ordered Sn₀.₁₂₅Si₀.₈₇₅ (P-43m), neutral silicon vacancy (VSi) (next to 4 Si), 32-site supercell, μ_Si at the Si-rich limit by MACE-MPA-0 (machine-learned potential) -> E_form 2.1 eV
Ga₂NAs (R3m), (11-20)-oriented surface, film thickness 5.4 Å by PBEsol -> mean nearest-neighbor separation 2.029 Å, slab thickness d between the centres of the outermost atoms 4.357 Å, shortest interatomic distance 1.867 Å
Sc2InAlN4 (Pmmm) by MACE-MPA-0 (machine-learned potential) (remark: doubtful: the cell and its end members may not have kept one structure) -> energy of mixing ΔE_mix (reference states: Sc₃AlN₄ and In₃AlN₄, both in space group Pmmm) 5.107 meV per atom
Ge₂InSbTe₅ (P3m1) by rVV10 -> a-axis lattice constant 4.315 Å, unit-cell edge length c 17.59 Å
Li₂TeO₃ (C2/c), two-dimensional crystal, thickness of 2 layers by PBE+D3(BJ) -> ionization energy 5.4 eV
intermetallic CoFe (Pm-3m), (110)-oriented surface, film thickness 11.9 Å by PBEsol -> E_surf 2.6 J m⁻²
Th₂N₂Se (I4/mmm), selenium-site phosphorus (PSe), 1-in-5 replacement by HSE06 -> theoretical largest energy gap near the Fermi level 1.682 eV, theoretical E_gap (HOMO-LUMO) 0.000 eV, cell spin magnetic moment 1 μB, maximum spin magnetic moment on a single atom 0.279 μB
WC-type MoC by PBE -> electronic density of states near the Fermi level (within about 0.2 eV) 0.212 states/eV per atom, average electron speed at the Fermi level 5.617 10⁵ m/s
LuCu5 (F-43m), neutral Cu vacancy (16-fold site), 24-atom cell, Cu-rich by r²SCAN+SOC (remark: doubtful: it includes the strain energy of another functional's geometry) -> E_form 1.2 eV
Hf₃Nb₅C₂N₆ (Amm2) by PET-MAD-S 1.6 (machine-learned potential) -> mean atomic volume 11 Å3/atom
ordered Si₀.₅Ge₀.₅ (P3m1), (11-20)-oriented surface, 4.0 Å slab, dangling bonds saturated with H by rev-vdW-DF2 -> electron affinity χ 3.0 eV
WSSe (P-3m1), two-dimensional crystal, thickness of 4 layers by HSEsol -> theoretical band-gap energy 1.3 eV; vs observed: WSSe (P3m1): optical gap = 1.9 eV (film, 1 layer, 0 K, photoluminescence)
intermetallic Sr₄PdPb (Pmn2₁), (100)-oriented surface, film thickness 10.7 Å by vdW-DF-cx (remark: doubtful: it includes the strain energy of another functional's geometry) -> E_surf 0.7 J m⁻²
MgGeN₂ (P3m1), (11-20)-oriented surface, film thickness 4.8 Å by PBEsol -> E_surf 1.4 J m⁻²
intermetallic Pt₂AgCu₃ (Amm2) by rev-vdW-DF2 -> theoretical band-gap energy 0.0 eV
AlB2-type TaB2 (P6/mmm), W substituting for Ta, 1 in 8 by r2SCAN -> electronic density of states near the Fermi level (within about 0.4 eV) 0.299 states/eV per atom
intermetallic NiZnSn₂, (10-10) slab, about 7 Å thick, with indium in place of the outermost tin by PBE (remark: doubtful) -> electronic density of states near the Fermi level (within about 0.2 eV) 0.556 states/eV per atom
Ga₃Al₃N₅As (Cm), gallium-site zinc (ZnGa) (site 3 of 3), 11.1% Zn-doped by PBE (remark: doubtful) -> electronic density of states near the Fermi level (within about 0.4 eV) 0.024 states/eV per atom
Cu₂WS₂Se₂ (Cmm2), two-dimensional crystal, thickness of 2 layers by optB88-vdW (remark: doubtful) -> electron affinity χ 4.4 eV
HfVO₄ (hafnium vanadium oxide) (P2₁), neutral oxygen vacancy (Vac_O) (site 1 of 4), calculated in a cell of 24 atoms by r2SCAN -> mean radial shift ⟨Δr⟩ of the defect's first neighbours (negative if inward) 0.121 Å, largest host-atom relaxation distance 0.378 Å
InGaBAs₃ (P3m1), arsenic-site tin (SnAs) (next to 3 B and 1 Ga), 1-in-12 replacement by r2SCAN -> ΔE_sub 0.2 eV
CoNiSi₂ (cobalt nickel silicide) (Pmn2₁) by PW91 -> electronic density of states near the Fermi level (within about 0.2 eV) 0.352 states/eV per atom
MgC₄H₄O₄ (C2), neutral oxygen vacancy (VO) (site 1 of 2), calculated in a cell of 26 atoms by LDA -> theoretical largest energy gap near the Fermi level 2.439 eV, theoretical E_gap (HOMO-LUMO) 2.439 eV
VW2Si6 (C2/m), (010) surface, 9.0 Å film by PBEsol -> mean nearest-neighbor separation 2.517 Å, slab thickness d between the centres of the outermost atoms 6.863 Å, shortest interatomic distance 2.486 Å